- Ba3Co2Ge4O14 in C2, monoclinic: r²SCAN magnetic moment 0.00 μB/atom
- rutile-type silica: WC (remark: doubtful: it includes the strain energy of another functional's geometry) energy relative to the P3221 structure 79.73 meV/atom
- YScAlN3 in C2/m, monoclinic: optB88-vdW (remark: doubtful: it includes the strain energy of another functional's geometry) formation energy -1.92 eV/atom
- aluminium phosphate in I-4, tetragonal, -2% biaxial strain in the (001) plane: GGA-PBEsol volume 15.2 Å³/atom [measured: unstrained AlPO4 (I-4): volume = 12.94 Å³/atom (diffraction)]